DFT results

| Crystal | Space group | Case | measured | Functional | Remark | Result |
|---|---|---|---|---|---|---|
| CsSbI₄ | Cmmm | - | - | r2SCAN | - | electron effective mass m* 0.59 m_e |
| PbCdSeTe | P3m1 | - | - | r2SCAN+rVV10 | - | electron effective mass m* 0.35 m_e |
| Sr3Ru2O7 | I4/mmm | -1.2% uniaxial strain along [001] | unstrained Sr3Ru2O7 (I4/mmm): volume = 12.96 Å³/atom (diffraction) | PBEsol | - | mean atomic volume 12.8 Å^3/atom |
| ordered CdS₀.₅Se₀.₅ | - | 2D slab | - | HSE06 | - | calculated band gap 1.30 eV |
| Ag | C2/m | +1.2% (001) biaxial strain | unstrained Ag (Fm-3m): band gap = 0 eV (a metal, no gap) | SCC-DFTB (tight binding) | - | calculated band gap 0.00 eV |
| WC-type VN | - | - | - | WC | - | electronic DOS g(EF) 0.140 states/eV per atom |
| paraelectric LiNbO₃ | - | - | LiNbO3 (R3c): band gap = 4.0 eV (approximate) | PBEsol | - | calculated band gap 2.44 eV |
| CsCl-type MgLi | - | - | - | PBEsol | - | mean atomic volume 19.9 Å^3/atom |
| ordered HgTe₀.₂₅Se₀.₅S₀.₂₅ | P4̄2m | with the lattice vectors of Cd₄TeSe₂S | - | Stillinger-Weber (force field) | - | polycrystalline shear modulus in the Voigt-Reuss-Hill approximation 18.43 GPa; Young's modulus (Voigt–Reuss–Hill average) 49.62 GPa; elastic modulus C11 72.05 GPa; elastic modulus C12 44.53 GPa; elastic modulus C13 44.57 GPa; elastic modulus C33 72.18 GPa |
| NiO | Fm3̄m | - | volume = 9.12 Å³/atom (diffraction) | r2SCAN | not the ground state | mean atomic volume 9.2 Å^3/atom |
| CeRuPO | P4/nmm | at a pressure of 10 GPa | CeRuPO (tetragonal ZrCuSiAs type, P4/nmm) at ambient pressure: saturation moment per atom = 0.1075 μB (single crystal, along c, 2 K, SQUID magnetization) | PBEsol | - | net magnetization 0.06 μB per atom |
| TiSiCSn | Pmn2₁ | - | - | LDA | doubtful: it includes the strain energy of another functional's geometry | heat of formation 0.10 eV per atom |
| Cs₂HBr | P4/mmm | - | - | revPBE | - | electron effective mass m* 0.40 m_e |
| NbSbO5 | Cc | - | - | r2SCANh | - | calculated direct band gap 3.384 eV |
| β-MgPd3 | Pm-3m | - | - | PET-OMat-S (machine-learned potential) | - | polycrystalline shear modulus in the Voigt-Reuss-Hill approximation 30.36 GPa; Young's modulus (Voigt–Reuss–Hill average) 84.34 GPa; elastic modulus C11 139.0 GPa; elastic modulus C12 120.3 GPa; elastic modulus C44 62.99 GPa |
| NbV2ReS8 | P3m1 | - | - | PBE+D3(BJ) | doubtful | maximum local spin moment 0.794 μ_B |